First-principles data

rhombohedral Al2NP in R3m, no. 160 by MACE-MPA-0+D3(BJ) (machine-learned potential) => C44 52.38 GPa
tetragonal PbCdO2 in P4mm, no. 99 by r2SCAN+rVV10 => calculated energy band gap 1.69 eV
tetragonal BiScO3 (bismuth scandate) in P4mm, no. 99, at 4 GPa by GGA-PBEsol => cell parameter a 3.786 Å, c-axis lattice parameter 4.762 Å, crystallographic density Dx 7.345 g cm⁻³, average nearest-neighbor distance 2.045 Å, distance from scandium to the closest atom in its first coordination shell 1.929 Å, largest Sc–ligand distance in the first coordination shell 2.030 Å
TlTaS3 in Pnma by r²SCAN => calculated Eg^dir 0.752 eV [experiment: optical gap = 0.78 eV (at an unstated temperature)]
monoclinic Ta7ZrC8 in P2/m, no. 10, at 5 GPa by optB88-vdW => DOS near EF (about ±0.4 eV) 0.312 states/eV per atom
In4AsN3 in P-43m, +1.5% uniaxial strain along [111] by GGA-PBE => wavenumber of the lowest-lying optical phonon at the Brillouin zone centre (negative if imaginary) 82.27 cm⁻¹
CuAu-type In0.5Ga0.5P by r²SCAN => calculated Eg^dir 1.198 eV [experiment: In0.5Ga0.5P (alloy, F-43m): band gap = 1.9 eV (295 K)]
CuAu-ordered In0.5Ga0.5Sb by WC => enthalpy of formation -0.09 eV atom⁻¹
FeB-type hafnium monosilicide in Pnma, no. 62, ε_biax = -1.2% in the (100) plane by GGA-PBEsol => V/N 16.5 Å^3/atom [experiment: unstrained HfSi (Pnma): volume = 16.97 Å³/atom (diffraction)]
GaSe (gallium selenide), 2D slab by r²SCAN => E_vac − E_CBM 3.59 eV
trigonal Al2GaN3 in P3m1, no. 156, ε_biax = +1% in the (11-20) plane by GGA-PBEsol => V/N 10.9 Å^3/atom
L12 GaFe3, non-spin-polarized by GGA-PBE => DOS near EF (about ±0.4 eV) 2.297 states/eV per atom
rhombohedral Zn5MgO6 in R3, no. 146, ε_biax = +2% in the (0001) plane by vdW-DF-cx => electron band mass 0.19 m_0
RuCoPtNi in Pmmm by GGA-PBE => DOS near EF (about ±0.2 eV) 1.475 states/eV per atom, mean magnitude of the group velocity on the Fermi surface 2.657 10⁵ m/s, spin polarization P close to the Fermi level -4.43 %, largest local magnetic moment (spin contribution) 1.709 μB
BiSbSe3, 2D slab, biaxial strain ε∥ = +2% by GGA-PBE => E_vac − E_CBM 5.31 eV
Mo2CoAl in F-43m by LDA (remark: doubtful) => DOS near EF (about ±0.2 eV) 0.621 states/eV per atom
monoclinic MoVZrSi6 in P2, no. 3, ε_biax = -0.8% in the (001) plane by GGA-PBEsol => largest Mo–ligand distance in the first coordination shell 2.749 Å, strain along the (001) plane normal 0.407 %
rhombohedral Ti3NbC4 in R-3m, no. 166 by GFN1-xTB (tight binding) (remark: without LO-TO splitting) => highest optical phonon frequency at Γ 621 cm⁻¹
MoTaS4, 2D slab, biaxial strain ε∥ = +3% by GGA-PBE => DOS near EF (about ±0.2 eV) 0.402 states/eV per atom, elastic strain energy 25.66 meV per atom, average in-plane stress (tensile positive) 4.151 N/m
cubic strontium fluoride, ε_biax = +1% in the (110) plane by HSEsol => calculated energy band gap 8.91 eV
tetragonal ordered Ge0.25Si0.75O2 in P-4, no. 81, ε_biax = +0.5% in the (001) plane by rigid-ion Morse (force field) (remark: doubtful) => V/N 18.0 Å^3/atom
orthorhombic SnIn in Cmme, no. 67, ε_biax = -4.5% in the (100) plane by GGA-PBE => largest In–ligand distance in the first coordination shell 3.572 Å, strain along the (100) plane normal 8.993 %
SnGeTi2O8 in Pmmm, +0.8% uniaxial strain along [001] by GGA-PBE => hole eff. mass (directional harmonic avg.) 1.684 m_0
Ti2NbN3 in P-3m1, -0.5% biaxial strain in the (0001) plane by revTPSS => DOS near EF (about ±0.2 eV) 0.449 states/eV per atom
Sc2AlN3 in Immm, +1% biaxial strain in the (001) plane by GGA-PBE (remark: doubtful) => electron band mass 0.31 m_0
orthorhombic perovskite sodium zinc fluoride by GGA-PBEsol => electron band mass 0.48 m_0
orthorhombic ordered Ni2Ge0.5Si0.5 in Pmmn, no. 59, +0.8% strain applied along the [010] axis by MACE-MPA-0 (machine-learned potential) => elastic strain energy 0.576 meV per atom, longitudinal stress in uniaxial tension (+) or compression (−) 2.003 GPa
monoclinic ThCN in C2/m, no. 12, +2% (100) biaxial strain, out-of-plane dimension fixed by HSE => calculated Eg^dir 3.151 eV
tetragonal NiCo5Ti4 in P4/mmm, no. 123, ε_biax = +1% in the (110) plane by GGA-PBEsol => strain along the (110) plane normal -0.810 %
rhombohedral ZrPbY2O6 in R32, no. 155 by LDA => calculated energy band gap 1.92 eV
cubic CuO2 (copper peroxide) in Fd-3m, no. 227, at 4 GPa by GGA-PBE => net magnetization 0.33 μB/atom
Ba2NF in P-3m1, +1.5% biaxial strain in the (0001) plane by GGA-PBE => wavenumber of the lowest-lying optical phonon at the Brillouin zone centre (negative if imaginary) 70.75 cm⁻¹, average ε∞ 5.722, n∞ (orientational average) 2.392